[MS-PBEl] NbAu4Ag (space group P4/mmm), (110) face, t_film = 8.1 Å (remark: doubtful: it includes the strain energy of another functional's geometry): surface energy = 1.3 J/m2
[HSE06] HfCoNiGa (space group F-43m) (remark: doubtful: it includes the strain energy of another functional's geometry): formation energy = -0.6 eV/atom
[HSE12] Cu2ZnSiO4 (space group C2/m), (010) face, t_film = 5.6 Å: calculated smallest direct gap = 3.308 eV
[optB88-vdW] Y3PdZn2 (space group P4/mmm), (110) face, t_film = 5.0 Å: density of states within about 0.2 eV of the Fermi level = 1.220 states/eV per atom
[PET-OMat-S (machine-learned potential)] Pb8SSe6Te (space group Cmmm), neutral Te-on-Pb antisite (next to 6 Se), 32-atom cell, from the pure elements: formation energy = 1.9 eV
[PBEsol] ScRhPtSn (space group I-4m2), (100) face, t_film = 8.4 Å: density of states within about 0.2 eV of the Fermi level = 0.647 states/eV per atom
[PBEsol] Ga3NPSb (space group Imm2), (100) surface, 7.3 Å film: density of states within about 0.2 eV of the Fermi level = 0.138 states/eV per atom
[PET-MAD-S 1.6 (machine-learned potential)] TaW (space group R3): volume = 17 Å³/atom
[r²SCAN] BeSnSb2, film with its surfaces parallel to the (110) planes, thickness t ≈ 11 Å (ordered-cell indices), Bi substitution at the outermost Sb sites: work function = 4.3 eV
[r²SCAN] ordered TiTaGe1.5Si2.5 (space group C2), substitutional arsenic impurity at the silicon site (As_Si) (next to 4 Ge, 5 Si, 3 Ta and 2 Ti), 1 of 10 replaced: density of states within about 0.4 eV of the Fermi level = 0.326 states/eV per atom
[r²SCAN] MgV4S8 (space group F-43m), (001) surface, 9.7 Å film: magnetic moment = 0.5 μB/atom
[r²SCAN] ordered ZnSe0.5Te0.125S0.375 (space group R3m): electron effective mass = 0.16 m_e
[MACE-MPA-0 (machine-learned potential)] Ga5P4Sb (space group I-4), neutral O interstitial, 30-atom cell, from the pure elements: formation energy = -1.5 eV
[PBEsol] TiSi3TaC5 (space group P3m1), neutral Li interstitial, 40-atom cell, from the pure elements: formation energy = 0.5 eV
[HISS] Zr3Nb4N7 (space group Cm), neutral niobium vacancy (V_Nb) (site 1 of 4), 42 atoms/cell: density of states within about 0.4 eV of the Fermi level = 0.230 states/eV per atom
[r²SCAN] Ta2RhC (space group R-3m), substitutional molybdenum impurity at the tantalum site (Mo_Ta), 1 of 14 replaced: substitution energy = 1.0 eV
[r2SCAN+rVV10] NiSe5SF2 (space group P1) (remark: doubtful: it includes the strain energy of another functional's geometry): formation energy = -0.6 eV/atom
[r²SCAN] Hf2TiRu4Al (space group Pmmm): transverse speed of sound in a polycrystal = 3.106 km/s, elastic Debye temperature = 414.4 K
[r²SCAN] MgZn2Te3 (space group P2_1), substitutional aluminum impurity at the magnesium site (Al_Mg), 1 of 4 replaced: lattice constant a = 6.274 Å, lattice constant b = 6.271 Å, lattice constant c = 9.747 Å, mean distance from the doped site to its 4 nearest neighbours = 2.702 Å, change in volume per atom = 0.005 %
[HSEsol] ordered Ta0.5Nb0.5W0.5Mo1.5 (space group P2_1/m), (100) face, t_film = 13.5 Å (remark: doubtful: it includes the strain energy of another functional's geometry): surface energy = 3.4 J/m2
[r2SCAN+SOC] Y3GeTe2 (space group Immm), neutral Te vacancy, 30-atom cell, from the pure elements (remark: doubtful: it includes the strain energy of another functional's geometry): formation energy = 4.1 eV
[SevenNet-0 (machine-learned potential)] beta-NaFeO2-type cadmium germanium nitride: volume = 14 Å³/atom
[PBEsol] Mg5In6Ga (space group Immm), substitutional cadmium impurity at the magnesium site (Cd_Mg) (site 3 of 3), dopant: Cd, 20%: density of states within about 0.4 eV of the Fermi level = 0.394 states/eV per atom
[PBEsol] SnS2 (tin disulfide) (space group Fd-3m): calculated band gap = 1.1 eV [observed: SnS2 (CdI2 type, P-3m1): band gap 2.21 eV (single crystal, 300 K, indirect, allowed transitions, optical absorption)]
[r2SCAN+SOC] AlNbCN (space group P3m1), (11-20) face, t_film = 9.7 Å: calculated band gap = 0.0 eV
[HISS] HgO (mercury(II) oxide) (space group P3_221): calculated widest gap near the Fermi level = 3.113 eV, calculated gap between filled and empty levels = 3.113 eV [observed: HgO (Pnma): band gap 1.9 eV (powder)]
[HSE06] MgNiO3 (space group R-3): formation energy = -1.6 eV/atom
[BEEF-vdW] Ga4N3P (space group I-42m): calculated widest gap near the Fermi level = 0.734 eV, calculated gap between filled and empty levels = 0.734 eV
[r²SCAN] Ni5Al, (010) film, about 11 Å thick ({110} on the underlying cubic axes), with Pt for the outermost Ni: magnetic moment = 0.3 μB/atom
[PBEsol] Pt2AsN3 (space group P21): mean distance from N to its nearest neighbour = 1.502 Å, mean distance from As to its nearest neighbour = 1.834 Å
[HSE06] W7Cr6 (space group R-3m), (10-11) face, t_film = 12.4 Å: work function = 4.5 eV
[SCAN] Mg2RuH6 (space group Fm-3m), (111) surface, 15.2 Å film: ionization potential = 5.6 eV